First-principles data

1. Sc$_{3}$GaO$_{6}$ (space group R3), cell parameters taken from In$_{3}$GaO$_{6}$: GLLB-SC theoretical band gap 6.96 eV
2. RbLiF2 (space group C2/c), +2% uniaxial strain along [100], other dimensions held: PBEsol mean electron mass 0.54 m_e
3. IrPt$_{3}$ (space group P4/mmm): WC density of states within about 0.2 eV of the Fermi level 1.633 states/eV per atom
4. YAl$_{2}$ (space group Fd$\bar{3}$m), +1% biaxial strain parallel to (001): PBE (remark: without LO-TO splitting) top optical phonon 372 cm-1
5. ZrTiMo2Si4 (space group Pmm2), +2% uniaxial strain along [001], other dimensions held: PBEsol theoretical band gap 0.00 eV
6. Ga$_{5}$AlPSb$_{5}$ (space group Cm): PBE energy of formation -0.16 eV/atom
7. TiO2 (space group Pnma), -1% biaxial strain in the (010) plane: PET-OMAD-S (machine-learned potential) energy relative to the unstrained cell 0.201 meV/atom, mean in-plane stress, positive in tension -0.264 GPa
8. wurtzite ZnO (space group P63mc): PBE volume 12.3 Å³/atom; vs lab value: volume = 11.90 Å³/atom (298 K, diffraction)
9. VS$_{2}$, isolated sheet: PBE net moment 0.30 μB/atom
10. InGa2AlO6 (space group R3), +1% biaxial strain in the (0001) plane: MACE-MPA-0 (machine-learned potential) volume 10.5 Å³/atom
11. Ti$_{3}$AlGe (space group Pm$\bar{3}$m): r2SCAN volume 20.2 Å³/atom
12. ordered Hf$_{0.25}$Zr$_{0.75}$O$_{2}$ (space group P$\bar{4}$m2), +0.8% biaxial strain parallel to (110): PBEsol energy relative to the unstrained cell 1.657 meV/atom, mean in-plane stress, positive in tension 3.200 GPa
13. Hf$_{2}$ZrMoO$_{8}$ (space group P2): r2SCAN largest spin moment on one atom 1.704 μB
14. TaWAs2 (space group Pmm2), -3.6% biaxial strain in the (100) plane, other dimensions held: PBEsol (remark: without LO-TO splitting) top optical phonon 310 cm-1
15. Zr$_{3}$Si$_{3}$N$_{8}$ (space group R$\bar{3}$m): PET-MAD-S 1.6+D3(BJ) (machine-learned potential) shear modulus (Hill average) 82.02 GPa, Young's modulus (Hill average) 220.6 GPa, elastic constant C11 346.6 GPa, elastic constant C12 193.5 GPa, elastic constant C13 147.2 GPa, elastic constant C33 470.1 GPa
16. ZrSiO$_{4}$ (space group Imm2): PBE mean electron mass 0.68 m_e